{"formula": "Pb6SeTe5", "sg": "P-3m1", "case": "+1% uniaxial strain along [11-20]", "xc": "GFN1-xTB (tight binding)", "mean atomic volume [Å3/atom]": 30}
{"formula": "Zn2ScAl3O8", "sg": "R-3m", "xc": "WC", "conduction-band effective mass [m_0]": 0.35}
{"formula": "antiperovskite Fe3PdN", "xc": "GGA-PBE", "mean atomic volume [Å3/atom]": 12}
{"formula": "NiO", "sg": "R-3m", "case": "under uniaxial strain of +1% in the [11-20] direction", "expt.": "unstrained NiO (Fm-3m): volume 9.12 Å³/atom (diffraction)", "xc": "GGA-PBEsol", "mean atomic volume [Å3/atom]": 9}
{"formula": "NaLi2Sb", "sg": "Fm-3m", "xc": "PBE+D4", "mean atomic volume [Å3/atom]": 19}
{"formula": "Sn3Ge2C", "sg": "P3m1", "xc": "PET-OMat-S (machine-learned potential)", "remark": "without LO-TO splitting", "maximum zone-center phonon frequency (no LO-TO splitting) [cm⁻¹]": 639}
{"formula": "Li6S2HBr", "sg": "C2", "xc": "HSEsol", "theoretical direct band gap [eV]": 4.799}
{"formula": "L10 NiPt", "sg": "P4/mmm", "xc": "PET-OMat-S (machine-learned potential)", "Voigt–Reuss–Hill shear modulus [GPa]": 84.89, "Hill Young's modulus E_H [GPa]": 224.6, "elastic constant C11 [GPa]": 347.3, "elastic constant C12 [GPa]": 141.0, "elastic constant C13 [GPa]": 170.8, "elastic constant C33 [GPa]": 257.1}